## body-centered cubic sodium, +3.38% shear strain between [110] and [001]
PBE results
N(E) within ~0.2 eV of EF: 0.458 states/eV per atom
average electron speed at the Fermi level: 10.73 10⁵ m/s
direction-averaged Drude plasma frequency: 6.051 eV
ρ × λ (directional average): 13.92 10⁻¹⁶ Ω m²
total energy per atom referenced to zero strain: 0.492 meV atom⁻¹
shearing stress (τ): 0.171 GPa
measured: unstrained Na (Im-3m): plasma energy 5.7 eV (by fitting optical data)

## D022 TiAl3 in I4/mmm, +0.8% uniaxial strain along [001]
PBE results
N(E) within ~0.2 eV of EF: 0.431 states/eV per atom
average electron speed at the Fermi level: 4.680 10⁵ m/s
total energy per atom referenced to zero strain: 0.559 meV atom⁻¹
longitudinal stress in uniaxial tension (+) or compression (−): 1.634 GPa